Calculated properties

TaOBr3 in C2/m, monoclinic / r²SCAN / high-frequency relative permittivity 4.11 / min ω_opt(Γ) 26 cm-1 / highest zone-centre vibrational frequency including the LO shift 761 cm-1 / mean wavenumber of the polar vibrational modes 56 cm-1
Y2O2Te in I4/mmm, tetragonal / r2SCANh / high-frequency relative permittivity 6.00 / min ω_opt(Γ) 67 cm-1 / highest zone-centre vibrational frequency including the LO shift 575 cm-1
LaTaO4 in C2/c, monoclinic / r²SCAN / high-frequency relative permittivity 4.31 / min ω_opt(Γ) 99 cm-1 / highest zone-centre vibrational frequency including the LO shift 820 cm-1 / wavenumber of the lowest infrared-active vibration 128 cm-1 / birefringence Δn at zero frequency 2.38 [experiment: LaTaO4 (monoclinic P21/c): electronic permittivity 4.63 (ceramic, 300 K, infrared reflectivity fit)]
AgThNSe in P4/nmm, tetragonal / HSE06 / high-frequency relative permittivity 8.17 / min ω_opt(Γ) 38 cm-1 / highest zone-centre vibrational frequency including the LO shift 626 cm-1
Ca2TeF2 in P-3m1 / r²SCAN / high-frequency relative permittivity 3.86 / min ω_opt(Γ) 123 cm-1 / highest zone-centre vibrational frequency including the LO shift 443 cm-1 / wavenumber of the lowest infrared-active vibration 123 cm-1 / birefringence Δn at zero frequency 0.8
Al4SiTe4 in I-4, tetragonal / HSEsol / high-frequency relative permittivity 7.93 / min ω_opt(Γ) 77 cm-1 / highest zone-centre vibrational frequency including the LO shift 453 cm-1
CsLiSi2Te3 in R3c, rhombohedral / r²SCAN / high-frequency relative permittivity 6.30 / min ω_opt(Γ) -6 cm-1 / highest zone-centre vibrational frequency including the LO shift 319 cm-1
beta-AgI in P63mc / r²SCAN / high-frequency relative permittivity 4.59 / min ω_opt(Γ) 18 cm-1 / highest zone-centre vibrational frequency including the LO shift 116 cm-1 / mean wavenumber of the polar vibrational modes 97 cm-1 [experiment: electronic permittivity 4.2 (β (wurtzite))]
Rb2NaSbSeS3 in Cm, monoclinic / r²SCAN / high-frequency relative permittivity 3.98
La2YTa3O12 in C2/c, monoclinic / HSEsol / high-frequency relative permittivity 4.15 / min ω_opt(Γ) 83 cm-1 / highest zone-centre vibrational frequency including the LO shift 846 cm-1 / birefringence Δn at zero frequency 1.70 / wavenumber of the lowest infrared-active vibration 146 cm-1
CaBeB2O5 in C2, monoclinic / r²SCAN / high-frequency relative permittivity 2.84 / min ω_opt(Γ) 157 cm-1 / highest zone-centre vibrational frequency including the LO shift 1556 cm-1
CsRbLuGaO4 in I-4, tetragonal / r2SCANh / high-frequency relative permittivity 2.97 / min ω_opt(Γ) 60 cm-1 / highest zone-centre vibrational frequency including the LO shift 774 cm-1
NaNbO3 in R3c, rhombohedral / r²SCAN / high-frequency relative permittivity 4.77 / min ω_opt(Γ) 100 cm-1 / highest zone-centre vibrational frequency including the LO shift 916 cm-1 / mean wavenumber of the polar vibrational modes 154 cm-1
BaGa2O4 in P21, monoclinic / r²SCAN / high-frequency relative permittivity 3.23 / min ω_opt(Γ) 51 cm-1 / highest zone-centre vibrational frequency including the LO shift 791 cm-1 / mean wavenumber of the polar vibrational modes 96 cm-1
MgTiAs2O6 in P3m1, trigonal / r²SCAN / high-frequency relative permittivity 4.35 / min ω_opt(Γ) 103 cm-1 / highest zone-centre vibrational frequency including the LO shift 882 cm-1
YNbO2(SeO3)2 in Cmce, orthorhombic / r²SCAN / high-frequency relative permittivity 4.12 / min ω_opt(Γ) -125 cm-1 / highest zone-centre vibrational frequency including the LO shift 951 cm-1
SiC in P6222, hexagonal / r2SCANh / high-frequency relative permittivity 9.65 / min ω_opt(Γ) 259 cm-1 / highest zone-centre vibrational frequency including the LO shift 907 cm-1 [experiment: SiC (3C, F-43m): electronic permittivity 6.38 (infrared transmission)]
Na3Ag2AuS3 in Cmcm, orthorhombic / r2SCANh / high-frequency relative permittivity 3.83 / min ω_opt(Γ) 25 cm-1 / highest zone-centre vibrational frequency including the LO shift 358 cm-1
BaZn2O3 in Immm, orthorhombic / r²SCAN / high-frequency relative permittivity 4.37 / min ω_opt(Γ) 91 cm-1 / highest zone-centre vibrational frequency including the LO shift 607 cm-1 / mean wavenumber of the polar vibrational modes 158 cm-1
WMoO6 in P-1, triclinic / r²SCAN / high-frequency relative permittivity 5.40 / min ω_opt(Γ) 54 cm-1 / highest zone-centre vibrational frequency including the LO shift 1050 cm-1 / mean wavenumber of the polar vibrational modes 167 cm-1
ZnO2 in Pa-3, cubic / r2SCANh / high-frequency relative permittivity 3.55 / min ω_opt(Γ) 135 cm-1 / highest zone-centre vibrational frequency including the LO shift 933 cm-1
Cu3Co2AlO6 in P-3m1, trigonal / r2SCAN+U / high-frequency relative permittivity 6.74 / min ω_opt(Γ) 44 cm-1 / highest zone-centre vibrational frequency including the LO shift 872 cm-1
Hg6Cd2ZrTi7O24 in R3, rhombohedral / r2SCANh / high-frequency relative permittivity 6.00 / min ω_opt(Γ) -28 cm-1 / highest zone-centre vibrational frequency including the LO shift 838 cm-1
AlCrV2O8 in C2/m, monoclinic / HSE06, on the structure from r2SCAN+U / high-frequency relative permittivity 4.15
Ti7O13 in P-1 / HSE06, on the structure from r2SCAN+U / high-frequency relative permittivity 6.46
SrMg2O3 in Immm / r2SCAN0 / high-frequency relative permittivity 3.04 / min ω_opt(Γ) 119 cm-1 / highest zone-centre vibrational frequency including the LO shift 704 cm-1
CaGaO(BO3) in Ccc2, orthorhombic / r²SCAN / high-frequency relative permittivity 2.71 / min ω_opt(Γ) 72 cm-1 / highest zone-centre vibrational frequency including the LO shift 1369 cm-1
ScAl6N7 in P63, hexagonal / r²SCAN / high-frequency relative permittivity 4.57 / min ω_opt(Γ) 204 cm-1 / highest zone-centre vibrational frequency including the LO shift 892 cm-1 / mean wavenumber of the polar vibrational modes 549 cm-1
ScAl3N4 in Pmn21 / r²SCAN / high-frequency relative permittivity 4.81 / min ω_opt(Γ) 186 cm-1 / highest zone-centre vibrational frequency including the LO shift 878 cm-1 / mean wavenumber of the polar vibrational modes 506 cm-1
CaCu2SnGeTe4 in P1, triclinic / r²SCAN / high-frequency relative permittivity 20.50
CuAu-I GaAlAs2 / r²SCAN / high-frequency relative permittivity 9.66
TeO2 in I41md, tetragonal / HSE06 / high-frequency relative permittivity 3.88 / min ω_opt(Γ) 77 cm-1 / highest zone-centre vibrational frequency including the LO shift 841 cm-1 [experiment: TeO2 (alpha, tetragonal paratellurite, P41212): electronic permittivity 5.38 (single crystal, along c, 300 K, FT-IR reflectance)]